r²SCAN+rVV10 gives half-Heusler BiPtSc an elastic shear modulus of 49 GPa and an elastic modulus (E) of 129 GPa.

r²SCAN+U predicts that Ni2SiO4 (space group Pnma) has an elastic shear modulus of 81 GPa and an elastic modulus (E) of 208 GPa. In the lab, Ni2SiO4 (Pnma) shows a shear modulus of 79.5 GPa (Brillouin spectroscopy).

DFT (r2SCAN) gives Ba<sub>3</sub>P<sub>4</sub> (space group Fdd2) an elastic shear modulus of 21 GPa and an elastic modulus (E) of 53 GPa.

DFT (r2SCAN) predicts that LaAu3Si2 (space group Cmcm) has an elastic shear modulus of 42 GPa and an elastic modulus (E) of 112 GPa.

DFT (r2SCAN) gives CaGd<sub>4</sub>O<sub>7</sub> (space group C2/m) an elastic shear modulus of 51 GPa and an elastic modulus (E) of 134 GPa.

DFT (r2SCAN) gives Ba<sub>2</sub>O<sub>8</sub>Si<sub>3</sub> (space group P2<sub>1</sub>/c) an elastic shear modulus of 34 GPa and an elastic modulus (E) of 87 GPa.

r²SCAN+U predicts that farringtonite-type Co3(PO4)2 (space group P21/c) has an elastic shear modulus of 35 GPa and an elastic modulus (E) of 92 GPa.

DFT (r2SCAN) gives HfSi2O6 (space group C2/c) an elastic shear modulus of 56 GPa and an elastic modulus (E) of 139 GPa.

DFT (r2SCAN) gives Bi<sub>2</sub>Ir (space group P2<sub>1</sub>/c) an elastic shear modulus of 56 GPa and an elastic modulus (E) of 141 GPa.

DFT (r2SCAN) predicts that Ga<sub>2</sub>InNi<sub>3</sub> (space group P6/mmm) has an elastic shear modulus of 73 GPa and an elastic modulus (E) of 185 GPa.

DFT (r2SCAN) predicts that CeO<sub>3</sub>Rb<sub>2</sub> (space group C2/m) has an elastic shear modulus of 28 GPa and an elastic modulus (E) of 74 GPa.

DFT (r2SCAN) predicts that N<sub>2</sub>SrTa (space group R-3m) has an elastic shear modulus of 139 GPa and an elastic modulus (E) of 338 GPa.